Q: What does GGA-PBEsol give for intermetallic Ni3AuCu2Sn2 (Pm) ((001) in-plane biaxial strain of +2.4%, no out-of-plane cell relaxation)?
A: The calculated band gap is 0.00 eV.

Q: What does MACE-MPA-0 (machine-learned potential) give for zinc-blende CdTe (-0.8% axial strain in the [001] direction) (remark: without LO-TO splitting)?
A: The ω_max(Γ) is 125 1/cm.
As measured, unstrained CdTe (F-43m) has a highest zone-centre phonon of 141 cm⁻¹ (Raman scattering).

Q: What does EAM (force field) give for intermetallic ZrW2Mo (P2/m) (under an applied pressure of 10 GPa)?
A: The volume per atom is 16.3 Å³/atom.

Q: What does rVV10 give for WZrSe4 (P3m1)?
A: The average DOS within approximately ±0.2 eV of the Fermi level is 0.363 states/eV per atom.

Task: estimate the optB88-vdW result for the titanium tin sulfide TiSnS4 (P-6m2).
Answer: volume per atom 21.1 Å³/atom

Task: estimate the rev-vdW-DF2 result for W2Mo2Se5Te3 (P3m1) (-1% axial strain in the [11-20] direction).
Answer: average lateral strain 0.185 %

Q: What does GGA-PBE give for the titanium vanadium oxide TiVO4 (Pc)?
A: The magnetic moment per atom is 0.17 μB/atom.

Task: estimate the PET-OMat-S (machine-learned potential) result for the strontium titanium molybdenum oxide Sr3TiMoO7 (I4mm) (+0.8% axial strain in the [100] direction).
Answer: volume per atom 13.8 Å³/atom

Task: estimate the PBE+D3(BJ) result for GeSiO4 (C2) (at 3 GPa) (remark: doubtful).
Answer: harmonic average of the effective mass of holes over crystal directions 3.564 m0

Task: estimate the GGA-PBE result for SbFeNi2O6 (R3) (under biaxial strain of -2% in the (0001) plane).
Answer: unit cell dimension a 5.007 angstrom, lattice constant c 14.12 angstrom, crystallographic density Dx 6.351 g/cm³, mean distance to the closest neighbouring atom 1.957 angstrom, distance from oxygen to the closest atom in its first coordination shell 1.921 angstrom and maximum first-shell O–neighbour separation r_max 2.171 angstrom

Q: What does PET-OMat-S (machine-learned potential) give for Zr2Si3C5 (R3m)?
A: The E_form is -0.06 eV atom⁻¹.

Q: What does GGA-PBE give for intermetallic MnFePt6 (P4/mmm) (under biaxial strain of -1.6% in the (100) plane)?
A: The magnetic moment per atom is 1.09 μB/atom.

Q: What does r²SCAN give for the zirconium titanium niobium nitride ZrTi4Nb3N8 (R3m) (under an applied pressure of 5 GPa)?
A: The volumetric change is -1.610 %.

Task: estimate the GGA-PBEsol result for the magnesium cadmium oxide Mg6CdO7 (R-3m).
Answer: crystallographic density Dx 4.451 g/cm³, mean distance to the closest neighbouring atom 2.129 angstrom, unit cell dimension a 3.022 angstrom, lattice constant c 52.40 angstrom and average nearest-neighbor distance at the 6-coordinate Cd site 2.312 angstrom

Task: estimate the PET-MAD-S 1.6 (machine-learned potential) result for Cs2LiSbBr6 (Amm2).
Answer: bulk modulus B 13 GPa

Q: What does GGA-PBEsol give for Mg5S4Se (R3m)?
A: The electron effective mass m* is 0.24 m0.